Calculated properties

DFT-HSE06 predicts that Gd3AuO6 [P-1, triclinic] has a theoretical direct gap Eg^dir of 3.53 eV.
DFT-r2SCAN predicts that CoSn3 [Cmce] has a largest local moment of 1.02 Bohr magnetons, a magnetization of 0.00 T, a Fermi-level spin polarization magnitude of 0.00 % and an energy gain of the FM state over the most stable alternative spin configuration of -30 meV per magnetic atom.
r²SCAN+rVV10 gives the Ti2TcOs (221) surface [Fm-3m, cubic] an E_surf of 3.46 J/m2.
DFT-r2SCAN predicts that In3Se4 [R-3m, rhombohedral] has an average volume per atom of 26.1 A^3/atom.
DFT-HSE06 predicts that CuGeAsS [I212121, orthorhombic] has a theoretical direct gap Eg^dir of 0.85 eV and a theoretical band gap in the presence of spin-orbit coupling of 0.83 eV.
DFT-HSE06 gives chalcopyrite ZnSiAs2 a theoretical direct gap Eg^dir of 1.75 eV and a theoretical band gap in the presence of spin-orbit coupling of 1.67 eV. Experiment gives it a smallest direct gap of 2.13 eV (chalcopyrite, 300 K, A transition, pseudodirect material) and a band gap of 1.74 eV (chalcopyrite, 298 K, pseudodirect).
DFT-r2SCAN predicts that Fe3Sn [Pmmn, orthorhombic] has a theoretical energy band gap of 0.00 eV.
r²SCAN+rVV10 predicts that rock-salt NaBr [Fm-3m] has an average volume per atom of 25.7 A^3/atom. Experimentally, it has a volume of 26.64 Å³/atom (diffraction).
r²SCAN+rVV10 predicts that the Pb2TeS (10-14) surface [R-3m, rhombohedral] has an E_surf of 0.36 J/m2.
DFT-r2SCAN predicts that SrMg5P4 [P-3m1, trigonal] has a D_calc of 2.60 g cm⁻³, a decomposition energy (negative if stable) of 25 meV/atom and a cohesive energy per atom of 3.35 eV atom⁻¹.
RPBE predicts that the Pd3Bi2S2 (001) surface [C2/m, monoclinic] has an E_surf of 0.15 J/m2.
r²SCAN+rVV10 gives M'-TmTaO4 (remark: 4f moments left out) a total magnetic moment per atom of 0.00 μB/atom.
DFT-r2SCAN gives Ga4As2O9 [Pbam, orthorhombic] a shear modulus of 59 GPa and an E of 150 GPa.
r²SCANh gives Cs4MnF6 [R-3c, rhombohedral] a theoretical energy band gap of 3.97 eV.
the study of adsorption in the RPA (on RPBE's orbitals and r²SCAN+rVV10's structures) gives the AgCd2AlTe4 (001) surface [I-42m, tetragonal] (sites: 1) a CO adsorption energy (RPA) of -0.03 eV.
DFT-r2SCAN gives Rb2Zn5Sb4 [Cmcm, orthorhombic] an average volume per atom of 26.8 A^3/atom. In the lab, it shows a volume of 26.49 Å³/atom (200 K, diffraction).
DFT-r2SCAN predicts that Mn6Si2B [P-62m, hexagonal] has a formation energy of -0.30 eV atom⁻¹.
an optimally tuned hybrid with spin-orbit coupling gives melilite-type La2Be2GeO7 a theoretical energy band gap of 6.92 eV.
r²SCAN+rVV10 gives sodium in an interstitial position in Ba2Zn2P3 [C2/m, monoclinic] a volume change on inserting one Na atom of 10.1 Å3 and a change in the cell's net magnetic moment due to a single sodium interstitial of 0.00 Bohr magnetons.
DFT-r2SCAN predicts that Na2CaP2O7 [P-1, triclinic] has an average volume per atom of 13.1 A^3/atom. As measured, it has a volume of 12.85 Å³/atom (293 K, diffraction).
DFT-r2SCAN predicts that RbP3O8 [Pc, monoclinic] has a D_calc of 2.36 g cm⁻³, a decomposition energy (negative if stable) of -1 meV/atom and a cohesive energy per atom of 5.04 eV atom⁻¹.
DFT-r2SCAN predicts that the (001) surface of Zr3AsTe3 [P21/m] (remark: on (001), next to Zr, at a higher saddle than the lowest, with the bond at 1.31 Å) has a transition-state energy ETS for dissociative adsorption of H2 (r²SCAN) of 1.38 eV.
DFT-r2SCAN gives tetragonal scheelite BiVO4 a shear modulus of 47 GPa and an E of 126 GPa.
r²SCAN+U predicts that Nd3FeO6 [Cmc21] (remark: 4f moments left out) has a total magnetic moment per atom of 0.50 μB/atom.